First-principles data

1. CuAg2NTe4 (space group P-421m, No. 113): r²SCAN a 6.226 angstrom, cell length c 10.55 angstrom, volumetric mass density 6.524 g/cm^3, mean nearest-neighbor separation 2.408 angstrom, mean bond length at the Cu site for 4-fold coordination 2.535 angstrom
2. Ruddlesden-Popper ZrBa2O4 (space group I4/mmm, No. 139), Sr-on-Zr substitution, substituted fraction x = 1/5: r²SCAN a 4.299 angstrom, cell length c 13.35 angstrom, mean dopant-site bond length (CN = 6) 2.348 angstrom, ΔV/V (per-atom volumes) 4.028 %
3. Au3Ni13 (space group Amm2, No. 38): GGA-PBEsol a 7.108 angstrom, b 7.212 angstrom, cell length c 7.307 angstrom
4. SnY3Te2 (space group C2/c, No. 15), P-on-Te substitution (site 2 of 2), substituted fraction x = 1/12: r²SCAN a 7.573 angstrom, b 13.10 angstrom, cell length c 7.566 angstrom, mean dopant-site bond length (CN = 6) 2.904 angstrom, ΔV/V (per-atom volumes) -1.258 %
5. CoRhSr2Si2 (space group P-4m2, No. 115): r²SCAN a 3.983 angstrom, cell length c 9.077 angstrom
6. GaCoMn2 (space group F-43m, No. 216), Mg-on-Ga substitution, substituted fraction x = 1/8: r²SCAN (remark: doubtful: the run may have ended in a false, metastable or unconverged electronic or spin state) a 5.905 angstrom, mean dopant-site bond length (CN = 8) 2.603 angstrom, ΔV/V (per-atom volumes) 0.623 %
7. TaW7 (space group Pm-3), Mn substituting for W (14-fold site), 1.79% Mn: r²SCAN a 5.073 angstrom, mean dopant-site bond length (CN = 14) 2.928 angstrom, ΔV/V (per-atom volumes) -0.434 %
8. InMgBr3 (space group Pnma, No. 62): r²SCAN a 9.635 angstrom, b 3.955 angstrom, cell length c 15.50 angstrom [experiment: a = 9.44, b = 3.954, c = 15.374 Å (diffraction, on the paper's own axes)]